Simulation summary

[HSE06@PBE] tantalum pentoxide (Pbam, #55): calculated bandgap = 4.86 eV [experiment: Ta2O5 (phase not stated): band gap = 3.9 eV]
[PET-OMAD-S (machine-learned potential)] germanium dioxide (C2221, #20): atomic volume = 16.3 Å3/atom [experiment: GeO2 (P42/mnm): volume = 9.26 Å³/atom (diffraction)]
[DFT-r2SCAN] ZrNbW2N4 (Pmm2, #25), -1% biaxial strain in the (001) plane: a-axis length = 2.923 Å, lattice constant b = 5.602 Å, c = 5.149 Å, density ρ = 11.97 g/cc, ⟨d_NN⟩ = 2.170 Å, smallest first-neighbour distance of nitrogen = 2.131 Å
[DFT-PBEsol] LuCuPI (P3m1, #156): calculated bandgap = 1.35 eV